Simulation summary

With rigid-ion Morse (force field), we obtain for orthorhombic tridymite (SiO2) (C2221) an atomic volume of 15.2 Å³/atom. Measurements on it find a volume of 15.08 Å³/atom (diffraction). With GFN1-xTB (tight binding), we obtain for a freestanding sheet of ordered W0.5Mo0.5S2 a mean in-plane stiffness (2D Young's modulus) of 95.44 N/m. Calculations on orthorhombic SrV2O4 (Cmc21) with r²SCAN yield a maximum spin magnetic moment on a single atom of 1.870 μ_B. With PBE+D3(BJ), we obtain for trigonal ordered HfS0.5Se1.5 (P3m1) (biaxial ε_∥ = -2%, (0001) plane) a unit-cell parameter a of 3.612 Å, a unit cell dimension c of 12.10 Å, a mass density of 7.604 g/cm^3, an average nearest-neighbor distance ⟨d_NN⟩ of 2.608 Å, a shortest S nearest-neighbour distance of 2.526 Å and a maximum distance from S to its first-shell neighbors of 2.526 Å. With GGA-PBE, we obtain for Ruddlesden–Popper K2La2Ti3O10 (biaxial ε_∥ = +1.6%, (110) plane) a calculated VBM–CBM gap of 2.04 eV. Experiment gives unstrained K2La2Ti3O10 (I4/mmm) a band gap of 3.4 eV. With GGA-PBEsol, we obtain for tetragonal Rb2Sn2O5 (P4/mmm) (remark: doubtful: it includes the strain energy of another functional's geometry) a ΔE_f of -1.52 eV/atom. With SevenNet-l3i5 (machine-learned potential), we obtain for orthorhombic AgHg2GaS4 (Pmn21) a bulk elastic modulus of 53 GPa. With LDA, we obtain for trigonal Bi5AsSe3Te3 (P3m1) a ΔE_f of -0.25 eV/atom. With GGA-PBE, we obtain for monoclinic Hf3PtSi4 (Pm) (remark: doubtful: it includes the strain energy of another functional's geometry) a ΔE_f of -0.59 eV/atom. With optB88-vdW, we obtain for TiMoSi2 (Pmc21) (+0.75% biaxial strain in the (100) plane) an atomic volume of 14.7 Å³/atom. Calculations on rhombohedral LaScB2Te6 (R-3) with r²SCAN yield a hole effective mass (harmonic mean over directions) of 0.400 mₑ. With PET-OMAD-S (machine-learned potential), we obtain for NiAs-type TiTe a ΔE_f of -0.69 eV/atom. Calculations on tetragonal LiAg3 (I4/mmm) (biaxial ε_∥ = +0.5%, (001) plane) with GGA-PBE yield a mean density of states in a window of roughly ±0.2 eV centred on E_F of 0.290 states/eV per atom, a ⟨v_F⟩ of 10.85 10⁵ m/s, an E_strained − E_unstrained of 0.215 meV per atom and an average of the two in-plane principal stresses (tension taken as positive) of 0.283 GPa. With PET-OMat-S (machine-learned potential), we obtain for tetragonal Ba2InTaO6 (P4/mmm) (biaxial ε_∥ = -1.5%, (110) plane) an E_strained − E_unstrained of 5.472 meV per atom and an average of the two in-plane principal stresses (tension taken as positive) of -4.020 GPa. Calculations on orthorhombic Bi2WO6 (Aea2) (-1.6% [001] uniaxial strain) with GGA-PBEsol yield a hole effective mass (harmonic mean over directions) of 6.151 mₑ, an E_strained − E_unstrained of 1.785 meV per atom and an axial stress under uniaxial loading (tensile positive) of -2.434 GPa. Calculations on orthorhombic CoAs (Cmc21) with vdW-DF2 yield a ΔE_f of 0.07 eV/atom. Measurements on CoAs (Pnma) find a formation enthalpy of -40.6 kJ/mol (298.15 K).